- GaAl5N6 (space group R3): PBE cell length a 5.442 Å, c-axis length 15.18 Å
- φ-AgIn2, neutral interstitial In, 24-site supercell: r2SCAN N(E) within ~0.4 eV of EF 0.343 states/eV per atom
- fcc nickel(110) slab, film thickness 3.7 Å: PBEsol magnetic moment per atom 0.75 μB per atom
- Bi3Sb3Se4Te5 (space group P1): PBEsol+D3(BJ) computed largest spacing between adjacent energy levels near the Fermi level 0.297 eV, computed electronic gap between occupied and empty levels 0.297 eV
- CSi5 (space group P-6m2), Si-site P (site 5 of 5), site fraction 1/30: r2SCAN substitutional energy -0.31 eV
- CuPt-ordered Ga2PAs (space group R3m): PET-OMAD-S (machine-learned potential) formation energy per atom -0.35 eV atom⁻¹
- Hf2Zr3O10 (space group I4/mmm), O-site N (site 3 of 3), N doping level: 10%: PBEsol (remark: doubtful: the moment doesn't fit the electron count, so bands are partly filled on this k-mesh) computed largest spacing between adjacent energy levels near the Fermi level 2.278 eV, computed electronic gap between occupied and empty levels 0.000 eV
- Bi2Te3 (bismuth telluride) (space group C2/m): LDA computed VBM–CBM gap 0.21 eV [expt.: Bi2Te3 (R-3m): band gap 0.15 eV (300 K)]
- In2NP (space group P3m1), (11-20) surface, 5.8 Å film: HSE06 ionisation energy 5.68 eV
- SrHfRu2Si2 (space group P4mm): PBE cell length a 4.153 Å, c-axis length 7.148 Å
- YScInN3 (space group Imm2): r2SCAN+rVV10 computed largest spacing between adjacent energy levels near the Fermi level 1.599 eV, computed electronic gap between occupied and empty levels 1.599 eV
- Fe3CoNi4 (space group Pm): PBEsol average distance between Co and its 12 nearest neighbours 2.468 Å, average distance between Ni and its 12 nearest neighbours 2.470 Å
- rock salt tin selenide(001) slab, film thickness 9.1 Å: PBEsol EA 3.98 eV [expt.: SnSe (orthorhombic (GeS-type, Pnma)): electron affinity 4.03 eV ((100) face, photoemission plus optical absorption)]
- Pb5S4Se (space group C2/m): PET-OMat-S (machine-learned potential) (remark: without LO-TO splitting) highest-frequency Γ mode without LO–TO splitting 206 1/cm
- Li2Zn2AsP (space group P-4m2): PBE polycrystalline shear modulus in the Voigt-Reuss-Hill approximation 45.35 GPa, VRH Young's modulus 108.2 GPa, energy relative to the composition-weighted average of LiZnAs and LiZnP in their F-43m forms 5.102 meV atom⁻¹, Poisson's ratio (Voigt–Reuss–Hill average) 0.193, longitudinal wave speed cL in a polycrystal 5.363 km s⁻¹, transverse elastic wave velocity in the polycrystal 3.308 km s⁻¹
- Ag (silver) (space group R-3m), (0001) face, film thickness 14.2 Å: vdW-DF-cx workfunction 4.64 eV [expt.: Ag (Fm-3m): work function 4.26 eV (flagged relatively uncertain, photoemission)]
- TiBrCl(101) slab (space group P4/nmm), film thickness 10.8 Å: WC magnetic moment per atom 0.67 μB per atom
- beta-cobalt(110) slab, film thickness 9.8 Å: PBEsol magnetic moment per atom 1.67 μB per atom
- FeNiB2(010) slab (space group Amm2), film thickness 5.8 Å: PBE specific surface energy 2.85 J/m²
- InGa2AlSb4 (space group Ima2): PET-MAD-S 1.6 (machine-learned potential) formation energy per atom -0.23 eV atom⁻¹
- HfZr2CN2 (space group P3m1), Hf-site vanadium, site fraction 1/4: MS2 N(E) within ~0.4 eV of EF 0.326 states/eV per atom
- InAlO3(11-20) slab (space group R3c), film thickness 10.3 Å: PBE+D3 ionisation energy 6.73 eV
- rock-salt NaCl (space group Fm-3m), (001) surface, 5.6 Å film: LDA (remark: doubtful: it includes the strain energy of another functional's geometry) specific surface energy 0.24 J/m² [expt.: surface energy 0.3 J/m² ((001) face, extrapolated to 0 K, cleavage or contact angle)]
- O3-NaScO2, Sc-site Pb, site fraction 1/7: LDA total spin magnetic moment of the cell 0.926 μ_B, largest single-site spin moment (m_max) 0.211 μ_B
- rutile-type silica(001) slab, film thickness 4.0 Å: r2SCAN+D4 ionisation energy 7.38 eV [expt.: SiO2 (amorphous): ionisation energy 9.4 eV]
- WMo2C3 (space group P-6m2): PBEsol formation energy per atom -0.23 eV atom⁻¹
- PbGe (space group F-43m), neutral Ge vacancy, supercell of 32 atoms, under lead-rich conditions: PBE formation energy E_f 1.17 eV
- AgAl6 (space group C2/m), neutral Ag-on-Al antisite (next to 3 Ag and 9 Al), 28-atom cell: PBE N(E) within ~0.4 eV of EF 0.408 states/eV per atom
- Al2B4P5N (space group C222): RPBE (remark: doubtful) me* 0.35 m0
- alpha-hafnium nitride chloride, two-dimensional crystal, 1L: PBE+D3(BJ) EA 3.99 eV
- SnGeSb4Te8, two-dimensional crystal: optB88-vdW (remark: doubtful) ionisation energy 4.65 eV
- Na5ReO6 (space group C2/m), Mg substituting for Na (site 1 of 3), 6.67% Mg: LDA computed electronic gap between occupied and empty levels 0.000 eV